DFT results

| Formula | Space group | System | Method | Remark | Result | observed |
|---|---|---|---|---|---|---|
| rhombohedral ordered Ba0.5Ca0.5F2 | R-3m, No. 166 | - | HSE06@PBE | - | calculated Eg^dir 8.854 eV | - |
| orthorhombic RuIr2NbO8 | Imm2, No. 44 | +4.5% shear, axes [100] and [010] | DFT-r2SCAN | - | DOS within ~0.4 eV of EF 0.390 states/eV per atom | - |
| tetragonal MnFePd3Ni3 | P-4m2, No. 115 | - | WC | - | DOS within ~0.2 eV of EF 0.724 states/eV per atom; spin polarization near EF -38.28 %; maximum atom-resolved spin moment 3.386 μB | - |
| rhombohedral GaP | R-3m, No. 166 | +3.6% biaxial strain parallel to (0001) | HSE06@PBE | - | calculated Eg 1.3 eV | GaP (F-43m): band gap = 2.24 eV (p-type) |
| rhombohedral GaYO3 | R-3c, No. 167 | at the lattice parameters of GaInO3 | DFT-PBE | - | CBM effective mass 0.50 m_e | - |
| C15 Au2Na | - | +1.5% strain applied along the [110] axis | DFT-r2SCAN | - | DOS within ~0.2 eV of EF 0.241 states/eV per atom | - |
| beta-SbO2 | - | +0.8% strain applied along the [001] axis | PET-OMat-S (machine-learned potential) | - | atomic volume 14 Å^3/atom | unstrained SbO2 (C2/c): volume = 12.66 Å³/atom (diffraction) |
| Mg2SnGeN4 | Pc | +2% biaxial strain in the (001) plane | DFT-PBEsol | - | atomic volume 13 Å^3/atom | - |
| CuAgInSn | P3m1 | +3% biaxial strain in the (10-10) plane, other dimensions held | MACE-MPA-0 (machine-learned potential) | - | energy relative to the unstrained structure 12.27 meV atom⁻¹; ⟨σ∥⟩ (tension positive) 2.667 GPa | - |
| HfNb2C3 | C2/m | C2/m order with 39% unlike pairs | DFT (LDA) | - | DOS within ~0.4 eV of EF 0.314 states/eV per atom | - |
| tetragonal SrSnP | P4/nmm, No. 129 | - | DFT-r2SCAN | - | atomic volume 29 Å^3/atom | - |
| hexagonal TiMo3N4 | P-6m2, No. 187 | +1.6% strain applied along the [11-20] axis | DFT-PBEsol | - | atomic volume 10 Å^3/atom | - |
| monoclinic Zr2Ni2Ge3Si | Pm, No. 6 | +1.8% shear, axes [100] and [010] | DFT (LDA) | - | DOS within ~0.2 eV of EF 0.313 states/eV per atom; energy relative to the unstrained structure 0.689 meV atom⁻¹; shearing stress 0.826 GPa | - |
| β-PbF2 | - | +1.5% shear, axes [110] and [001] | GW (G₀W₀@PBE) | - | calculated Eg 6.2 eV | unstrained PbF2 (cubic, Fm-3m): band gap = 5.0 eV |
| monoclinic Ta3WSi8 | C2, No. 5 | - | PET-OMat-S (machine-learned potential) | doubtful; without LO-TO splitting | highest phonon wavenumber at q = 0 (without LO–TO splitting) 422 cm-1 | - |
| C49 TiSi2 | Cmcm, No. 63 | +4.5% shear, axes [100] and [010] | DFT-r2SCAN | - | DOS within ~0.2 eV of EF 0.236 states/eV per atom | - |
| trigonal AlB2As3 | P3m1, No. 156 | - | SevenNet-l3i5 (machine-learned potential) | - | bulk modulus K 70 GPa | - |
| orthorhombic HfSnO4 | Pmma, No. 51 | - | DFT-r2SCAN | - | cell length a 3.997 Å; b 6.457 Å; c-axis length 9.448 Å; mass per unit volume 4.920 g/cm3; mean distance to the closest neighbouring atom 1.973 Å; shortest center-to-vertex distance in the Sn coordination polyhedron 1.926 Å | - |
| tetragonal MoAl2 | P4/mmm, No. 123 | -1.5% biaxial strain parallel to (001) | EAM (force field) | - | atomic volume 22 Å^3/atom | - |
| cubic LiAg2Cd | Fm-3m, No. 225 | - | vdW-DF-cx | - | atomic volume 17 Å^3/atom | - |
| trigonal InGa2Sb2As | P3m1, No. 156 | - | SCAN | - | calculated Eg 0.0 eV | - |
| rhombohedral HfNbCN | R3m, No. 160 | at the lattice parameters of TiNbCN | rSCAN | - | DOS within ~0.2 eV of EF 0.285 states/eV per atom; avg. Fermi velocity vF 7.445 10⁵ m/s | - |
| orthorhombic PtSn4 | Ccce, No. 68 | -1.2% biaxial strain parallel to (001) | DFT (LDA) | - | DOS within ~0.2 eV of EF 0.312 states/eV per atom; energy relative to the unstrained structure 3.680 meV atom⁻¹; ⟨σ∥⟩ (tension positive) -1.814 GPa | - |
| NaSn3 | Pm-3m | on the lattice of NaPb3 | DFT-PBEsol | doubtful | avg. Fermi velocity vF 6.448 10⁵ m/s | - |
| tetragonal SrPbCl4 | P4/nmm, No. 129 | - | r2SCAN+D3(BJ) | - | mh* (harmonic average over directions) 1.518 m_e | - |
| double perovskite Ba2ScNbO6 | - | (001) plane strained biaxially by +1.6%, remaining dimensions unchanged | DFT-PBEsol | without LO-TO splitting | highest phonon wavenumber at q = 0 (without LO–TO splitting) 760 cm-1 | - |
| wurtzite CdS | P63mc | - | WC | without LO-TO splitting | highest phonon wavenumber at q = 0 (without LO–TO splitting) 297 cm-1 | CdS (F-43m): highest zone-centre phonon = 246 cm⁻¹ (film, 4.1 nm, 100 K, in situ resonant Raman) |
| orthorhombic ZrPbSi2O8 | Imm2, No. 44 | under an applied pressure of 5 GPa | DFT-PBEsol | - | cell length a 6.385 Å; b 6.381 Å; c-axis length 6.075 Å; mass per unit volume 6.475 g/cm3; mean distance to the closest neighbouring atom 1.804 Å; ⟨dNN⟩ (Zr site, 6-fold coordination) 2.061 Å | - |
| tetragonal V2RuFe | P4/mmm, No. 123 | (100) plane strained biaxially by +1.6%, remaining dimensions unchanged | LAK | doubtful | DOS within ~0.2 eV of EF 1.000 states/eV per atom; spin polarization near EF -9.47 %; maximum atom-resolved spin moment 2.485 μB | - |
| tetragonal CoPt3AgCd3 | P4mm, No. 99 | - | DFT-PBE | - | atomic volume 17 Å^3/atom | - |
| MgSc2Al | Fm-3m | - | PW91 | without LO-TO splitting | highest phonon wavenumber at q = 0 (without LO–TO splitting) 274 cm-1 | - |
| Li7NbO6 | R3 | +1% biaxial strain in the (10-10) plane | PET-OMAD-S (machine-learned potential) | - | atomic volume 9 Å^3/atom | - |